First-principles data

## InGaB2Sb4 [Amm2]
r2SCAN+SOC results
atomic volume: 24.6 Å^3/atom

## BeAgAuGeS4 [I-4]
HSE06 results
atomic volume: 19.7 Å^3/atom

## BaTl2S2Se2 [Cccm]
r2SCAN results
atomic volume: 31.1 Å^3/atom

## Mg6GaAl [Amm2]
HSE06 results
atomic volume: 20.9 Å^3/atom

## Cu2HgTiTe4 [I-42m]
BEEF-vdW results
atomic volume: 30.6 Å^3/atom

## BaCa2LaNi [P4/mmm]
CHGNet 0.3.0 (machine-learned potential) results
atomic volume: 37.7 Å^3/atom

## Rb2SnH6 [P-3m1]
HSE06 results
atomic volume: 16.4 Å^3/atom

## B2 ZnMn [Pm-3m]
vdW-DF results
atomic volume: 14.1 Å^3/atom
measured: volume = 14.47 Å³/atom (diffraction)

## Al2Se2Te [I41md], uniaxial [100] strain of -3%
rSCAN results
atomic volume: 28.3 Å^3/atom

## Zr2Ir3Cd2 [R-3m], +2.4% uniaxial strain along [1-100]
PET-OMat-S (machine-learned potential) results
atomic volume: 19.4 Å^3/atom

## θ-Al2O3, uniaxial [010] strain of -0.5%
PBEsol results
atomic volume: 9.4 Å^3/atom
measured: unstrained Al2O3 (C2/m): volume = 9.37 Å³/atom (diffraction)

## CrB-type YSi
PBEsol results
atomic volume: 21.1 Å^3/atom

## Cd2Ni3Si [R-3m]
PBEsol results
atomic volume: 13.3 Å^3/atom

## Ca4N2ClI [P-6m2]
HSE06 results
atomic volume: 20.9 Å^3/atom

## ordered MgSe0.5Te0.5 [P4/mmm]
vdW-DF2 results
atomic volume: 25.4 Å^3/atom

## NiAs-type AlP, 2 GPa
HSE06 results
atomic volume: 15.6 Å^3/atom